Computed values

When PtSiS (Pca21) is calculated with HSE06, the theoretical band-gap energy is 1.84 eV.
When Hg7Ga11Ge7P25 (P1) is calculated with HSE06, the theoretical band-gap energy is 1.40 eV.
We ran r2SCAN on NaBSe2 (C2/m) and found that its theoretical band-gap energy is 2.62 eV.
When Tl2ZnSnSe4 (thallium zinc tin selenide) (I-42m) is calculated with HSEsol, the theoretical band-gap energy is 0.83 eV.
When the Cs-Pb-Sn compound Cs2PbSn (Pmmn) is calculated with HSE06, the theoretical band-gap energy is 1.30 eV.
Experiment gives RbAuCl4 (C2/c) an optical gap of 2.37 eV (layered ABX4 type, monoclinic, powder absorption spectroscopy). We ran G0W0 with spin-orbit coupling on RbAuCl4 (rubidium gold chloride) (C2/c) and found that its theoretical band-gap energy is 4.38 eV.
We ran HSE06 on CaCl2-type CaBr2 and found that its theoretical band-gap energy is 5.93 eV.
We ran PBE on SrMg2As2 (strontium magnesium arsenide) (I4/mmm) and found that its theoretical band-gap energy is 0.47 eV.
When ScCrS3 (P6322) is calculated with HSE06+D3, the theoretical band-gap energy is 1.95 eV.
We ran r2SCAN+D4 on As2Te12Cl4 (C2) and found that its theoretical band-gap energy is 0.86 eV.
We ran HSE06 on Na2CdO2 (sodium cadmium oxide) (C2) and found that its theoretical band-gap energy is 2.27 eV.
We ran r2SCAN+rVV10 on BiCdS2Br (C2/m) and found that its theoretical band-gap energy is 2.16 eV.
We ran HSE06 on BiMn5Te8 (P3m1) and found that its theoretical band-gap energy is 0.92 eV.
We ran r2SCAN on Li4B3N3Se2 (R32) and found that its theoretical band-gap energy is 3.62 eV.
We ran r2SCAN on Nd3Ta2N6 (neodymium tantalum nitride) (I4/mmm) (remark: 4f levels left out) and found that its theoretical band-gap energy is 0.00 eV.
When Rb2OsO2Br4 (I4/mmm) is calculated with HSE06, the theoretical band-gap energy is 2.88 eV.
We ran HSE06 on CsTl4I5 (P4/m) and found that its theoretical band-gap energy is 2.93 eV.
We ran r2SCAN+U+rVV10 on ordered WI1.5Br1.5 (P-62m) and found that its theoretical band-gap energy is 3.06 eV.
When HfSeS2 (P21/m) is calculated with HSE06+D3, the theoretical band-gap energy is 1.17 eV.
We ran HSE06 on Rb2Ag(CN)2 (P-1) and found that its theoretical band-gap energy is 2.75 eV.
We ran HSE06 on RbKInGa2 (I4/mmm) and found that its theoretical band-gap energy is 0.50 eV.
We ran r2SCAN on Ir2Zn2In (I4/mmm) and found that its theoretical band-gap energy is 0.00 eV.
We ran PBE on ZrGeSb (P4/nmm) and found that its theoretical band-gap energy is 0.00 eV.
We ran HSE06+D3 on BI3 (P63/m) and found that its theoretical band-gap energy is 3.48 eV.
When Th2ScH6 (P-3m1) is calculated with r2SCAN+rVV10, the theoretical band-gap energy is 0.00 eV.
We ran HSE06 on barite-type CaSO4 (Pnma) and found that its theoretical band-gap energy is 8.15 eV.
When Hg3AsTeBr (P3) is calculated with HSE06, the theoretical band-gap energy is 2.45 eV.
We ran HSE06 on Ag2ZnSnTe4 (I-42m) and found that its theoretical band-gap energy is 0.42 eV.
When the Hf-Ni-Zn compound HfNiZn (P-62m) is calculated with PBE, the theoretical band-gap energy is 0.00 eV.
We ran HSE06 on BaLaMgTaO6 (P21/m) and found that its theoretical band-gap energy is 5.62 eV.
When DyAsO4 (I41/amd) is calculated with HSE06 (remark: 4f levels left out), the theoretical band-gap energy is 6.27 eV.
We ran HSE06 on LiMnF4 (P21/c) and found that its theoretical band-gap energy is 4.20 eV.